Simulation summary

1. WSTe in P$\bar{6}$m2, neutral vacant S site, under -1.2% of biaxial strain in the (0001) plane, 24-atom cell, from the pure elements: MACE-MPA-0+D3(BJ) (machine-learned potential) formation energy 3.67 eV
2. YGe$_{2}$SbTe$_{5}$ in P3m1, neutral vacant Te site (next to 3 Ge and 3 Sb), 36-atom cell, from the pure elements: MACE-MPA-0 (machine-learned potential) (remark: doubtful: it includes the strain energy of another functional's geometry) formation energy 1.84 eV
3. BaPtP in P2$_{1}$3, neutral Pt-on-P antisite defect, 24-atom cell, from the pure elements: DFT (PBE) formation energy 1.29 eV
4. platinum(IV) selenide, neutral Se-on-Pt antisite defect in a sheet, 36-atom cell: DFT (PBE) electron affinity 4.44 eV
5. Cs in P63/mmc: DFT-LDA volume 101.3 Å³ per atom; vs expt.: Cs (Im-3m): volume = 110.45 Å³/atom (5 K, diffraction)
6. Al$_{5}$Ga$_{3}$PAs$_{7}$ in Cm: DFT (PBE) volume 23.3 Å³ per atom
7. NaMo3Se3 in P63/m, (0001) surface, 8.9 Å film: DFT (PBEsol) mean distance to the nearest neighbour 2.619 Å, distance between the film's outermost nuclei 6.867 Å, shortest distance between two atoms 2.498 Å
8. HfAl(11$\bar{2}$0) in P$\bar{6}$m2, 10.7 Å film: RPBE work function 3.18 eV
9. Cs$_{2}$TlInF$_{6}$ in Fm$\bar{3}$m: HSE06@PBE theoretical band gap 4.90 eV
10. La2ScAlO6 in R-3, neutral Sc-on-La antisite, 30-atom cell, from the pure elements: DFT (r2SCAN) (remark: doubtful: it includes the strain energy of another functional's geometry) formation energy 1.31 eV
11. YSc2AlN4 in P2/m, neutral Y-on-Sc antisite (site 1 of 2), 32-atom cell, from the pure elements: SevenNet-l3i5+D3(BJ) (machine-learned potential) (remark: doubtful: the cell's symmetry or starting geometry may have kept it from a lower structure) formation energy 1.40 eV
12. titanium monosilicide(100) in Cmmm, 7.2 Å film: DFT (r2SCAN) (remark: doubtful: it includes the strain energy of another functional's geometry) surface energy 1.53 J/m²